C6H16N6NiS2 (P-1): calculated and measured properties

Volume. Calculations give 9.1 Å³/atom with r2SCAN+rVV10. Experiment gives 9.62 Å³/atom (180 K, diffraction).